Simulation summary

- L12 PdPt3: DFT (r2SCAN) (remark: doubtful) Fermi velocity averaged over the Fermi surface 2.971 10⁵ m/s
- cubic Ag2Pb [Fm-3m, #225], in the Mg2Pb lattice: DFT (LDA) D(E) averaged from about 0.2 eV below to about 0.2 eV above EF 0.423 states/eV per atom, Fermi velocity averaged over the Fermi surface 9.633 10⁵ m/s
- orthorhombic CaSn [Cmcm, #63], under uniaxial strain of -2% in the [001] direction: PET-OMat-S (machine-learned potential) strain energy per atom 2.183 meV/atom, stress along the uniaxial loading direction (positive for tension) -1.110 GPa
- orthorhombic GeF2 [Pnma, #62]: DFT-PBEsol (remark: doubtful) atomic volume 15.3 A^3/atom [experimental value: GeF2 (P212121): volume = 16.73 Å³/atom (diffraction)]
- monoclinic Na3CrCo2O6 [C2/m, #12]: PBE+U atomic volume 10.0 A^3/atom
- Li2AgF3 [C2/m]: PET-MAD-S 1.6 (machine-learned potential) (remark: doubtful: it relaxed to a cell whose proportions differ from the given one's by over 8%) formation enthalpy -2.43 eV/atom
- trigonal Sn2VSe3Te3 [P3m1, #156]: DFT (LDA) D(E) averaged from about 0.2 eV below to about 0.2 eV above EF 0.868 states/eV per atom, highest spin magnetic moment among all atomic sites 0.001 μ_B, spin polarization near the Fermi level 42.83 %
- monoclinic TaGe [Pm, #6]: rSCAN D(E) averaged from about 0.4 eV below to about 0.4 eV above EF 0.498 states/eV per atom
- Li2TaNbO6 [R3], +1.5% biaxial strain in the (11-20) plane: DFT-PBEsol lattice parameter a 5.184 angstrom, cell parameter along the c axis 14.00 angstrom, density ρ 5.939 g/cc, nearest-neighbor distance averaged over all atoms 1.931 angstrom, shortest Nb–neighbor distance in the first coordination shell 1.887 angstrom, maximum distance from Nb to its first-shell neighbors 2.136 angstrom
- VOCl, 2D slab: optB86b-vdW vacuum work function 5.38 eV
- cubic Sr2ZrFeO6 [Fm-3m, #225], under uniaxial strain of +1.6% in the [110] direction: DFT (r2SCAN) calculated Eg 0.00 eV
- PbGe2SnTe5 [P3m1], +1% biaxial strain in the (0001) plane: rev-vdW-DF2 lattice parameter a 4.317 angstrom, cell parameter along the c axis 17.00 angstrom, density ρ 6.713 g/cc, nearest-neighbor distance averaged over all atoms 2.979 angstrom, shortest Pb–neighbor distance in the first coordination shell 3.048 angstrom, maximum distance from Pb to its first-shell neighbors 3.048 angstrom
- trigonal K4Au6S5 [P31m, #157]: PW91 direction-averaged hole mass mh (harmonic mean) 2.086 m₀
- tetragonal Ag3Ga4 [I4/mmm, #139]: DFT (LDA) D(E) averaged from about 0.2 eV below to about 0.2 eV above EF 0.275 states/eV per atom
- monoclinic SnSi3O8 [C2/m, #12]: rigid-ion Morse (force field) atomic volume 9.2 A^3/atom
- KLaSn2O6 [P4/mmm]: SevenNet-0 (machine-learned potential) second-order elastic constant C44 67.70 GPa, Poisson's ratio νH in the Hill approximation 0.273, aggregate compressional wave velocity VP 6.213 km s⁻¹, transverse acoustic velocity vT in polycrystalline form 3.470 km s⁻¹, Debye temperature ΘD from the average sound velocity 479.0 K
- monoclinic Bi2As4SeTe8 [Cm, #8]: PBE+D3(BJ) formation enthalpy -0.09 eV/atom
- monoclinic SnSiO4 [C2, #5], +1.5% (100) biaxial strain: HSE06@PBE calculated Eg 4.06 eV
- CoPd2Si6 [I4/mmm], on the lattice of CoNi2Si6: PW91 D(E) averaged from about 0.2 eV below to about 0.2 eV above EF 0.111 states/eV per atom
- trigonal RuCoVSi6 [P3m1, #156]: optB86b-vdW D(E) averaged from about 0.2 eV below to about 0.2 eV above EF 0.518 states/eV per atom
- trigonal Sn3PtTe8 [P-3m1, #164]: DFT (LDA) atomic volume 28.4 A^3/atom
- trigonal ScAl2N3 [P3m1, #156], -1% (0001) biaxial strain: DFT-PBE strain energy per atom 2.781 meV/atom, mean biaxial stress (tension positive) -3.805 GPa
- trigonal SiSn [P3m1, #156]: DFT-PBEsol formation enthalpy 0.16 eV/atom
- cubic Mg3Bi [Pm-3m, #221], in the Mg3Sb lattice: PET-OMAD-S (machine-learned potential) Hill-averaged shear modulus GH 13.81 GPa, modulus of elasticity (Hill average) 38.25 GPa, second-order elastic constant C11 70.79 GPa, second-order elastic constant C12 47.71 GPa, second-order elastic constant C44 15.57 GPa, Poisson's ratio νH in the Hill approximation 0.385